Computed values

LDA predicts that monoclinic ordered Mg₀.₅Cd₀.₅I₂ (P2/m, No. 10) (remark: doubtful) has a hole conductivity effective mass (directional harmonic mean) of 0.785 m0.

r2SCAN gives a 2D slab of trigonal MnO₆Pd₂ (P3̄1m, No. 162) (thickness 1 layer) a conduction band minimum below the vacuum level of 6.4 eV.

WC gives tetragonal ordered CuIn₀.₅Al₀.₅Te₂ (I4̄2m, No. 121) (remark: doubtful: the gap is so narrow that the bands may be inverted) an electron effective mass of 0.05 m0.

r2SCAN gives antimony at the tin position in monoclinic Pb₄S₄SeSn (C2, No. 5) (1 out of 5) a unit cell dimension a of 7.398 Å, a b-axis length of 21.14 Å, a cell parameter along the c axis of 4.276 Å and a mean dopant-site bond length (CN = 6) of 2.860 Å.

HSE06 gives a (112̄0) slab of trigonal Au₃CuIn₂Sn₃ (P3m1, No. 156) (9.2 Å thick) (remark: doubtful: it includes the strain energy of another functional's geometry) a surface energy σ of 0.5 J/m^2.

r2SCAN predicts that a (1 0 0) slab of orthorhombic Al₅Cu₂Ni₃ (Cmmm, No. 65) (4.1 Å thick) has a ⟨d_NN⟩ of 2.467 Å, a film thickness t from the outermost nuclear positions of 2.214 Å and a minimum interatomic distance of 2.434 Å.

HSE06 predicts that a (0 1 0) slab of monoclinic Br₂CsFSn (P2₁/m, No. 11) (10.9 Å thick) has a conduction band minimum below the vacuum level of 2.3 eV.

HSE06 gives tetragonal Ag₂Ga₆La₄PdPt₇ (I4̄2m, No. 121) a N(E) within ~0.4 eV of E_F of 0.422 states/eV per atom.

PBEsol predicts that chromium at the iron position (site 2 of 3) in trigonal Co₃Fe₂Ge (P3̄m1, No. 164) (1 out of 12) has a N(E) within ~0.4 eV of E_F of 0.904 states/eV per atom, a DOS spin polarization near E_F of -51.56 %, a cell spin magnetic moment of 57.86 μ_B and a largest on-site spin moment of 2.807 μ_B.

r2SCAN gives monoclinic NbAs₂ (niobium diarsenide) (C2/m, No. 12) a unit cell dimension a of 9.373 Å, a b-axis length of 3.418 Å, a cell parameter along the c axis of 7.839 Å and a lattice angle β of the conventional cell of 119.5 degrees. As measured, it has a = 9.356, b = 3.383, c = 7.797 Å (powder X-ray diffraction, on the paper's own axes).

BLYP gives Ni5Al3 (Pbam) a calculated E_g of 0.0 eV.

r2SCAN+rVV10 predicts that Mg substituting for Co in Ta2Co (I4/mcm) (1 in 8) has a N(E) within ~0.4 eV of E_F of 0.899 states/eV per atom.

r2SCAN+rVV10 gives gallium at the cobalt position (site 1 of 5) in tetragonal Co₅Fe₃ (P4mm, No. 99) (1 out of 20) (remark: doubtful: it includes the strain energy of another functional's geometry) an energy of substitution of 0.1 eV.

PET-OMat-S (machine-learned potential) gives AuCuSn (P4/nmm) a cell volume per atom of 19 A^3/atom.

r2SCAN+rVV10 predicts that orthorhombic GeSi₅W₃ (Fmm2, No. 42) (remark: doubtful: it includes the strain energy of another functional's geometry) has an E_form of -0.2 eV/atom.

PBEsol predicts that a neutral gallium-on-platinum antisite defect (site 3 of 4) in tetragonal FeGa₂Pt₉ (P4/mmm, No. 123) (supercell of 48 atoms) (remark: not the ground state) has a N(E) within ~0.4 eV of E_F of 0.654 states/eV per atom, a DOS spin polarization near E_F of -4.46 %, a cell spin magnetic moment of 18.6 μ_B and a largest on-site spin moment of 3.372 μ_B.